First-principles data

Q: What does r²SCAN give for A-type Pr2O3 [P-3m1] (remark: without LO-TO splitting)?
A: The ω_max(Γ) is 455 cm-1.
Experiment gives it a highest zone-centre phonon of 413 cm⁻¹ (single crystal, Raman spectroscopy).

Task: estimate the a calculation of effective masses (r2SCAN on HSE06's structure, without spin-orbit coupling) result for LaCu3Se3 [P-31m, trigonal].
Answer: m_h* along the lightest direction 0.56 m0, maximum eigenvalue of the hole effective-mass tensor 1.21 m0, separation ΔE between the top valence band and the next lower band at the hole band edge 0.00 eV, smallest vertical gap to the next band up among states near the conduction band edge 0.09 eV, smallest energy separation to the next band among states near the valence band maximum 0.00 eV and abs(E_c↑ − E_c↓) 0.00 eV

Q: What does r²SCAN give for Ca2AlGe2 [P4/mbm]?
A: The net magnetic moment μ is 0.00 μB/atom.

Task: estimate the r2SCAN+rVV10 result for KNaLuF5 [Ama2, orthorhombic].
Answer: volume 14.9 A^3/atom

Task: estimate the r²SCAN result for Sc2NiB2 [P-6m2].
Answer: volume 12.6 A^3/atom

Task: estimate the HSE result for LiMnBi [P4/nmm, tetragonal].
Answer: computed energy band gap 0.85 eV

Q: What does GGA-PBE give for MoTc2Si [Fm-3m, cubic]?
A: The volume is 14.1 A^3/atom.

Q: What does r²SCAN give for BaSn4 [P6/mmm, hexagonal]?
A: The net magnetic moment μ is 0.00 μB/atom.

Q: What does r2SCAN, of the electrons alone, at long wavelengths give for LiSrN [Pnma]?
A: The refractive index n is 2.393 and the birefringence Δn is 0.015.

Q: What does HSE06 with spin-orbit coupling give for SiI [P6_3/mmc, hexagonal]?
A: The E_g,dir − E_g (HSE06+SOC) is 0.00 eV and the E_g(HSE06) − E_g(HSE06+SOC) is 0.31 eV.

Q: What does r²SCAN give for FeSi-type PdAl?
A: The D_calc is 7.71 g/cm^3, the formation energy ΔE_cp relative to the most competing phases is -93 meV atom⁻¹, the energy of cohesion is 4.78 eV/atom and the electronic DOS g(E_F) is 0.26 per eV per atom.
When PdAl (rhombohedral, R-3) is measured, the density is 7.75 g/cm³ (298 K, X-ray density, X-ray diffraction).

Q: What does HSE give for KAlWO5 [Cc]?
A: The computed energy band gap is 4.37 eV.

Task: estimate the r2SCAN+rVV10 result for LiSi5S [P-3m1, trigonal].
Answer: heat of formation -0.39 eV/atom

Task: estimate the r2SCAN+rVV10 result for KNaAl2Te4 [P4/mcc, tetragonal].
Answer: static relative permittivity 11.7

Task: estimate the r²SCAN result for CsPbF3 [Pna2_1, orthorhombic].
Answer: computed minimum direct band gap 3.85 eV

Q: What does r²SCAN give for OsReO6 [Fm-3m, cubic]?
A: The maximum local magnetic moment is 0.34 μ_B, the magnetization is 0.00 T, the absolute spin polarisation at the Fermi level is 0.0 % and the energetic preference for ferromagnetism over the lowest-lying alternative ordering is -22 meV per magnetic atom.

Q: What does r2SCAN, for the best-conducting or the mean polarisation give for TiOCl [Pmmn, orthorhombic]?
A: The energy of the lowest-lying plasmon mode for the most conducting or the mean polarization is 2.35 eV.

Task: estimate the a calculation of effective masses (r2SCAN on HSE06's structure, without spin-orbit coupling) result for BaLaInTe3 [Imm2, orthorhombic].
Answer: m_h* along the lightest direction 0.16 m0, maximum eigenvalue of the hole effective-mass tensor 1.51 m0, DOS effective mass m_d* for holes 0.88 m0, minimum direct VB1–VB2 splitting near the VBM 1.30 eV and smallest energy separation to the next band among states near the valence band maximum 1.19 eV

Q: What does r2SCAN, of the electrons alone, at long wavelengths give for Li2TiSiO5 [P4/nmm, tetragonal]?
A: The refractive index n is 1.827 and the birefringence Δn is 0.055.

Task: estimate the r2SCAN+rVV10 result for Ba4OI6 [P63mc].
Answer: hydrostatic charge constant (d_h) 1.6 pC/N, lowest eigenvalue of the piezoelectric strain tensor d_3jk (field along polar axis 3) -2.7 pC/N, highest piezoelectric charge constant in shear 7.1 pC/N and highest piezoelectric coupling k² for thickness-shear vibration 0.8 %

Task: estimate the G0W0 from r2SCAN, before the exciton result for SeO2 [P42/mbc].
Answer: computed G₀W₀ quasiparticle gap (excitonic effects neglected) 5.87 eV

Q: What does r²SCAN give for CsZn2Sb2 [I4/mmm, tetragonal]?
A: The net magnetic moment μ is 0.00 μB/atom.

Task: estimate the r²SCAN result for LiGeSb [F-43m, cubic].
Answer: heat of formation -0.07 eV/atom

Q: What does r²SCAN give for Na4Hf3F15 [R-3, rhombohedral]?
A: The volume is 11.9 A^3/atom.